Simulation summary

formula, space group, case, functional, remark, result, measured
Zn₃In₂S₆, No. 156, +3.6% biaxial strain in the (0001) plane, PBE+D3, -, volume 22.2 Å³/atom, unstrained Zn3In2S6 (P3m1): volume 22.29 Å³/atom (diffraction)
AlBNSb, No. 25, -, vdW-DF-C09, -, volume 16.1 Å³/atom, -
GaSBr, No. 59, -, DFT (r2SCAN), doubtful: it includes the strain energy of another functional's geometry, energy of formation -0.81 eV/atom, -
InGa2N3, Cm, -2% biaxial strain in the (100) plane, SevenNet-0 (machine-learned potential), -, volume 12.8 Å³/atom, -
Mg₂CdSn₅O₈, No. 6, at 2 GPa, PBE+D3(BJ), -, volume 16.2 Å³/atom, -
ordered In₀.₅Ga₀.₅AlO₃, No. 8, -, MACE-MPA-0 (machine-learned potential), -, volume 11.3 Å³/atom, -
Zr₆GaSn, No. 187, -1% biaxial strain in the (0001) plane, DFT (PBE), -, lattice constant a 6.162 Å; lattice constant c 5.164 Å; density 7.193 g/cm³; mean distance to the nearest neighbour 3.047 Å; shortest distance from Ga to its first shell of neighbours 3.081 Å; longest distance from Ga to its first shell of neighbours 3.117 Å, -
ordered Mg₀.₅Zn₀.₅O, No. 156, -1% biaxial strain in the (0001) plane, PET-OMat-S (machine-learned potential), without LO-TO splitting, top optical phonon 525 cm-1, -
CuBiS₂, No. 123, -, DFT (PBEsol), -, calculated band gap 0.00 eV, CuBiS2 (Pnma): band gap 1.65 eV
Cd₂Sb₂O₇, No. 12, -, DFT (PBEsol), -, hole mass (harmonic mean over directions) 1.933 m_e, -
FeB, No. 62, +1% biaxial strain in the (010) plane, DFT (PBEsol), -, net moment 0.57 μB/atom, unstrained FeB (Pnma): saturation moment per atom 0.56 μB (extrapolated to 0 K)
Ag₂NiSn, No. 59, at 10 GPa, DFT (PBEsol), -, density of states within about 0.2 eV of the Fermi level 0.384 states/eV per atom, -
kesterite Cu₂ZnSnSe₄, No. 82, -, PBE+D3(BJ), -, volume 23.3 Å³/atom, Cu2ZnSnSe4 (I-42m): volume 22.93 Å³/atom (diffraction)
NiIBr, -, "sheet, +2% biaxial strain in its plane", DFT (PBE), -, "largest spin moment on one atom 1.345 μB; energy relative to the unstrained cell 5.847 meV/atom; mean in-plane stress, positive in tension 1.034 N/m", -
Nb₃WNi₄Si₄, No. 6, -2.4% biaxial strain in the (001) plane, DFT (LDA), -, "density of states within about 0.4 eV of the Fermi level 0.582 states/eV per atom; energy relative to the unstrained cell 19.13 meV/atom; mean in-plane stress, positive in tension -10.17 GPa", -
La₂CoTiO₆, No. 225, -, SevenNet-0 (machine-learned potential), -, volume 12.3 Å³/atom, -